## MgSbSe2Br, (110) film, about 11 Å thick (on the ordered crystal's own axes)
HISS+SOC results
calculated energy gap: 2.46 eV

## NbNi2Si2 (space group I4/mmm)
PET-OMat-S (machine-learned potential) results
arithmetic mean of the Voigt and Reuss shear moduli: 76.69 GPa
Young's modulus (Voigt–Reuss–Hill average): 202.8 GPa
elastic stiffness constant C11: 254.7 GPa
elastic stiffness constant C12: 150.6 GPa
elastic stiffness constant C13: 154.4 GPa
elastic stiffness constant C33: 282.8 GPa

## Sc8C3NS3 (space group R-3m)
MS1 results
DOS within ~0.4 eV of E_F: 0.257 states/eV per atom

## LiYF4 (space group I41/a), (101) surface, 9.3 Å film
DFT-HSE06 results
remark: doubtful: the cell's symmetry or starting geometry may have kept it from a lower structure
calculated direct band gap: 8.479 eV
lab value: bulk LiYF4 (scheelite, I41/a): band gap = 10.0 eV

## yttrium palladium zinc silicide Y3PdZn3Si2 (space group P31m), neutral Zn_Si, 27 atoms per supercell
r2SCAN+D3(BJ) results
DOS within ~0.4 eV of E_F: 0.431 states/eV per atom

## MgCdSi2P4 (space group I-4), Ge substituting for Si (site 1 of 2), 1 in 8
DFT-r2SCAN results
ΔE_sub: 0.51 eV

## tin platinum sulfide SnPt3S8 (space group P-3m1)
TASK results
electron band mass: 0.50 m0

## yttrium scandium indium nitride YSc3In2N6 (space group C2), neutral V_Sc (site 2 of 3), 36 atoms per supercell
DFT-PBEsol results
remark: doubtful: the moment doesn't fit the electron count, so bands are partly filled on this k-mesh
calculated max. energy gap near E_F: 1.354 eV
calculated HOMO-LUMO energy gap ΔE_HL: 0.000 eV

## full-Heusler MnFe2Ge
DFT-PBEsol results
formation energy per atom: -0.17 eV per atom

## silver chloride AgCl (space group P42/mnm)
DFT-PBEsol results
average volume per atom: 26.6 Å³ per atom
lab value: AgCl (Fm-3m): volume = 21.33 Å³/atom (diffraction)

## La6Rh4Pd intermetallic (space group I-42m)
r2SCAN-L results
DOS within ~0.4 eV of E_F: 0.658 states/eV per atom

## ZrFe6Ge6 (space group P6/mmm), (10-11) surface, 11.3 Å film
DFT-PBEsol results
remark: not the ground state
workfunction: 4.63 eV